DFT results

Q: What does r²SCAN give for Zr2SrBaO6 in Pmm2, No. 25 (+1.5% (001) biaxial strain) (remark: doubtful)?
A: The m_h* (harmonic average over directions) is 1.317 mₑ.

Task: estimate the PBEsol result for Zn2CdMgS4 in P3m1, No. 156 (+1.5% (0001) biaxial strain).
Answer: CBM effective mass 0.17 mₑ

Q: What does PBEsol give for Zn8Ag5 in I-43m, No. 217 (-3% uniaxial deformation along [111])?
A: The lattice constant a is 9.201 Å, the crystallographic density D_x is 9.070 g/cm^3, the mean nearest-neighbour distance is 2.604 Å, the minimum first-shell distance around Zn is 2.542 Å, the maximum first-shell Zn–neighbour separation r_max is 2.946 Å and the average strain perpendicular to the loading direction is 1.049 %.
In experiments on unstrained Zn8Ag5 (γ-brass, I-43m), a = 9.341 Å.

Q: What does optB88-vdW give for Ti2NbHfO8 in Pmmm, No. 47 (-3.6% (001) biaxial strain)?
A: The density of states within about 0.4 eV of the Fermi energy is 0.342 states/eV per atom.

Q: What does PBEsol give for Pd3Zn in R-3m?
A: The density of states within about 0.2 eV of the Fermi energy is 0.757 states/eV per atom and the ⟨v_F⟩ is 4.149 10⁵ m/s.

Task: estimate the HSE06@PBE result for a sheet of GaIn5Se6 (+1.2% equibiaxial in-plane strain).
Answer: calculated bandgap 1.90 eV

Q: What does GLLB-SC give for HfAl2SrO6 in R32, No. 155 (under an applied pressure of 12 GPa)?
A: The calculated bandgap is 6.71 eV.

Q: What does PBEsol give for Pb2SnC3 in Imm2, No. 44?
A: The atomic volume is 17.5 A^3/atom.

Q: What does rSCAN give for Nb2CaSrO6 in Fm-3m, No. 225 (in the SrCaTi2O6 lattice)?
A: The density of states within about 0.2 eV of the Fermi energy is 0.203 states/eV per atom.

Task: estimate the revPBE result for GeSi2 in P3m1, No. 156 (-2.4% (11-20) biaxial strain).
Answer: energy difference ΔE with respect to the unstrained lattice 14.67 meV per atom and mean in-plane stress (negative in compression) -4.560 GPa

Task: estimate the rev-vdW-DF2 result for AlB5As6 in Pm, No. 6 (+1% (100) biaxial strain).
Answer: lattice constant a 6.088 Å, b-axis length 3.526 Å, unit-cell parameter c 8.720 Å, crystallographic density D_x 4.706 g/cm^3, mean nearest-neighbour distance 2.120 Å and minimum first-shell distance around As 2.057 Å

Task: estimate the PBEsol result for CrAu4 in I4/m (+1% uniaxial strain along [100], other dimensions held).
Answer: total magnetic moment per atom 0.76 μB per atom

Q: What does PBE give for In2Sc3N5 in I4/mmm, No. 139 (remark: doubtful: the gap is so narrow that the bands may be inverted)?
A: The CBM effective mass is 0.25 mₑ.

Q: What does LDA give for PbSi4CGe4 in Imm2, No. 44 (+3% (001) biaxial strain)?
A: The atomic volume is 20.2 A^3/atom.

Task: estimate the PBE result for AgSrSi3 in I4mm, No. 107.
Answer: bulk elastic modulus 72 GPa

Q: What does PBEsol give for ScAlO3 in R-3c (remark: without LO-TO splitting)?
A: The highest-frequency Γ mode without LO–TO splitting is 749 cm-1.

Q: What does PBEsol give for fcc Sc?
A: The atomic volume is 23.6 A^3/atom.
When it is measured, the volume is 23.41 Å³/atom (diffraction).

Q: What does LAK give for Cs3Ag3Bi2 in P-6m2?
A: The calculated bandgap is 0.00 eV.

Task: estimate the WC result for Ga4VNbSc2Sb4 in C222, No. 21.
Answer: density of states within about 0.4 eV of the Fermi energy 0.521 states/eV per atom

Q: What does PET-OMAD-S (machine-learned potential) give for TiNbTa2Si4 in Pmm2, No. 25?
A: The bulk elastic modulus is 166 GPa.

Task: estimate the r²SCAN+rVV10 result for rhombohedral CrCl3 (-2.25% uniaxial deformation along [11-20]).
Answer: average strain perpendicular to the loading direction 0.500 %

Task: estimate the PBE result for Al3InC3 in P-6m2, No. 187 (+1.5% uniaxial deformation along [1-100], cell otherwise fixed).
Answer: density of states within about 0.2 eV of the Fermi energy 0.269 states/eV per atom, energy difference ΔE with respect to the unstrained lattice 1.950 meV per atom and uniaxial tensile stress (negative in compression) 3.152 GPa

Q: What does BLYP give for OsCrW2O12 in Imm2, No. 44?
A: The E_f is -1.84 eV atom⁻¹.

Q: What does PET-OMat-S (machine-learned potential) give for TaVCSi in R3m (at 15 GPa)?
A: The atomic volume is 12.0 A^3/atom.

Task: estimate the r²SCAN result for IrLaSi3 in I4mm, No. 107 ((110) plane strained biaxially by -2.25%, remaining dimensions unchanged).
Answer: density of states within about 0.2 eV of the Fermi energy 0.301 states/eV per atom, energy difference ΔE with respect to the unstrained lattice 19.46 meV per atom and mean in-plane stress (negative in compression) -7.915 GPa

Q: What does r²SCAN give for AlGa2In2N5 in I-4m2, No. 119?
A: The m_h* (harmonic average over directions) is 0.327 mₑ.

Q: What does LDA give for NbSiC2 in P3m1, No. 156 (P3m1 ordering, 38% unlike pairs)?
A: The density of states within about 0.4 eV of the Fermi energy is 0.376 states/eV per atom.

Task: estimate the LDA result for AlSc3N4 in Pmmm, No. 47 (+1.5% (100) biaxial strain).
Answer: atomic volume 10.5 A^3/atom

Q: What does HSE06 give for CrO3 in Ama2 (+1.5% uniaxial strain along [001]) (remark: doubtful: the step to a band edge, which was taken from another method's bands, may not hold here)?
A: The calculated bandgap is 3.25 eV.
As measured, unstrained CrO3 (Ama2) has an optical gap of 2.0 eV (crystalline).

Task: estimate the bond-order (force field) result for Cd2SeTe in P3m1 (+0.8% biaxial strain in the (0001) plane).
Answer: lowest zone-centre optic mode frequency (negative when imaginary) 56.24 cm-1

Q: What does GFN1-xTB (tight binding) give for ST12 Ge?
A: The bulk elastic modulus is 59 GPa.
In the lab, it shows a bulk modulus of 76 GPa (Ge-III, st12, pressure derivative fixed at 5, compression).

Q: What does AM05+U give for YGdN2 in P-6m2, No. 187 (under an applied pressure of 10 GPa)?
A: The largest local spin magnetic moment μ_spin is 6.872 μB.